PBE+D3(BJ) predicts that GeSnO4 [P21/c] (+1.6% biaxial strain in the (001) plane) has a calculated direct band gap of 0.648 eV.
HSE06@PBE gives InGaN2 [P3m1] a calculated direct band gap of 1.092 eV. Measurements on In0.5Ga0.5N (alloy, wurtzite, P63mc) find a band gap of 1.75 eV (film, 295 K, optical absorption).
DFT-LDA predicts that Al2BiLaO6 [I-42m] has a calculated direct band gap of 2.356 eV.
rSCAN gives Sc2SnHfO6 [R-3] (at 3 GPa) a calculated direct band gap of 2.850 eV.
DFT (PBE) gives Al3GaIn2As6 [Cm] (+2% equibiaxial strain in (010), other strain components zero) a calculated direct band gap of 0.177 eV.
PBE0 gives cubic cadmium sulphide [F-43m] ((110) in-plane biaxial strain of +0.75%) a calculated direct band gap of 2.553 eV. Measurements on unstrained CdS (sphalerite, F-43m) find a band gap of 2.42 eV (298 K).
rSCAN gives a 2D sheet of PbSn3O4 (in-plane uniaxial ε = +1.6%, ⊥ shortest lattice translation) a calculated direct band gap of 3.088 eV.
HSE06@PBE predicts that rock-salt barium sulfide [Fm-3m] (+1.5% equibiaxial strain in (001), other strain components zero) has a calculated direct band gap of 3.219 eV. Experiment gives unstrained BaS (NaCl structure, Fm-3m) a smallest direct gap of 3.94 eV (2 K, at X).
r2SCAN meta-GGA gives NbRbS3 [Amm2] a calculated direct band gap of 1.286 eV.
AM05 predicts that cubic perovskite STO (initial space group: Pm-3m) has a calculated direct band gap of 2.201 eV. Measurements on it find a smallest direct gap of 3.75 eV (perovskite, ellipsometry).
GW (G0W0@PBE) gives LiNbO2 [P63/mmc] a calculated direct band gap of 2.380 eV.
r2SCAN meta-GGA predicts that GeSi5 [Pmma] (under 1.5 GPa pressure) has a calculated direct band gap of 0.866 eV.